DFT results

## antifluorite Mg2Ge (Fm-3m)
GGA-PBEsol results
volume: 21.5 Å³ per atom

## cubic K2SnCl6 (Fm-3m), +1.5% biaxial strain in the (001) plane
GGA-PBE results
volume: 30.2 Å³ per atom
experiment: unstrained K2SnCl6 (Fm-3m): volume = 27.64 Å³/atom (diffraction)

## Pd3GaBiS2 (R-3m), -3% biaxial strain in the (10-10) plane
SevenNet-l3i5 (machine-learned potential) results
volume: 18.7 Å³ per atom

## Cd3S2Se (P3m1)
MACE-MPA-0 (machine-learned potential) results
volume: 27.6 Å³ per atom

## ReMoO6 (P4212)
GGA-PBEsol results
volume: 13.2 Å³ per atom

## LiGaO2 (Cmmm)
SevenNet-l3i5 (machine-learned potential) results
volume: 11.6 Å³ per atom
experiment: LiGaO2 (Pna21): volume = 10.75 Å³/atom (diffraction)

## Ca2AlTaO6 (I4/m), at 8 GPa
DFT-LDA results
volume: 10.4 Å³ per atom

## Ti2V2Si3Pd (Pm), -1% uniaxial strain along [001]
MACE-MPA-0 (machine-learned potential) results
volume: 14.6 Å³ per atom

## In4PAs2Sb (Pm)
MACE-MPA-0 (machine-learned potential) results
volume: 30.4 Å³ per atom

## ScBiO3 (Cc)
PET-MAD-S 1.6 (machine-learned potential) results
remark: doubtful
volume: 13.7 Å³ per atom
experiment: ScBiO3 (C2): volume = 13.73 Å³/atom (diffraction)

## β-quartz GeO2
GGA-PBE results
volume: 16.8 Å³ per atom
experiment: GeO2 (P42/mnm): volume = 9.22 Å³/atom (diffraction)

## half-Heusler ZrCoBi
MACE-MPA-0 (machine-learned potential) results
volume: 20.0 Å³ per atom

## beta-CuBr (P63mc)
GGA-PBEsol results
volume: 21.7 Å³ per atom
experiment: volume = 23.77 Å³/atom (diffraction)

## YSn3 (Fm-3m), at 3 GPa
DFT-LDA results
volume: 25.1 Å³ per atom

## In2NbSbO8 (Cm)
GGA-PBEsol results
volume: 14.2 Å³ per atom

## LiHg6Cd (P4/mmm)
optB86b-vdW results
volume: 23.0 Å³ per atom

## CrMoO6 (P4/mmm)
GGA-PBE results
volume: 12.9 Å³ per atom

## ordered Si0.5Sn0.5 (Imm2)
GFN1-xTB (tight binding) results
volume: 27.1 Å³ per atom

## Sn2GeC (P-4m2), +1% biaxial strain in the (001) plane
GGA-PBEsol results
volume: 21.8 Å³ per atom

## β-Co
GGA-PBEsol results
remark: doubtful
volume: 10.0 Å³ per atom
experiment: volume = 11.13 Å³/atom (291 K, diffraction)

## CeAuSn (P63mc), -1% uniaxial strain along [0001]
GGA-PBEsol results
volume: 23.8 Å³ per atom
experiment: unstrained CeAuSn (P63mc): volume = 24.89 Å³/atom (diffraction)

## cubic InP (F-43m), -1% biaxial strain in the (001) plane
GGA-PBEsol results
volume: 25.0 Å³ per atom
experiment: unstrained InP (F-43m): volume = 25.41 Å³/atom (diffraction)

## RbNiP3O9 (R3)
GGA-PBE results
volume: 15.8 Å³ per atom

## Co6GeSi5 (Pmm2)
CHGNet 0.3.0 (machine-learned potential) results
remark: doubtful: it relaxed to a cell whose proportions differ from the given one's by over 8%
volume: 12.0 Å³ per atom